Calculated properties

* LuAg₂In [Fm-3m, no. 225], cell parameters taken from ScAg₂In: WC computed band gap 0.00 eV
* K₃H₂F [P-3m1, no. 164]: vdW-DF-cx shear modulus (Hill average) 13.42 GPa, Young's modulus (Hill average) 32.37 GPa, elastic constant C11 35.83 GPa, elastic constant C12 8.65 GPa, elastic constant C13 10.76 GPa
* CaYIr₂Ga [Imm2, no. 44]: r2SCAN meta-GGA lowest optical phonon at the zone centre (negative if imaginary) 89.07 cm⁻¹
* VWCu₂ [Cmmm, no. 65]: HISS+SOC volume 13.2 Å³/atom
* cobalt monophosphide [Pnma, no. 62]: r2SCAN meta-GGA electron-phonon coupling constant λ 0.327, electrons' mean free path at 300 K 5.946 nm
* LiAg₃I₄ [I-42m, no. 121], biaxial ε∥ = +1%, (001) plane: r2SCAN meta-GGA lattice constant a 6.601 Å, lattice constant c 12.84 Å, density 4.974 g/cm³, mean distance to the nearest neighbour 2.804 Å, shortest distance from I to its first shell of neighbours 2.776 Å, longest distance from I to its first shell of neighbours 2.854 Å
* ordered LiBeAs₀.₂₅P₀.₇₅ [Imm2, no. 44]: DFT (PBEsol) lowest optical phonon at the zone centre (negative if imaginary) 96.42 cm⁻¹, mean electronic relative permittivity 10.98, long-wavelength refractive index (mean over directions) 3.313
* ordered Ge₀.₃Si₀.₇ [Imm2, no. 44], ε = +1% along [010], all other strain components zero: Tersoff (force field) (remark: without LO-TO splitting) top optical phonon 518 cm-1; vs lab value: Ge0.3Si0.7 (alloy, Fd-3m): highest zone-centre phonon = 499 cm⁻¹ (film, Raman)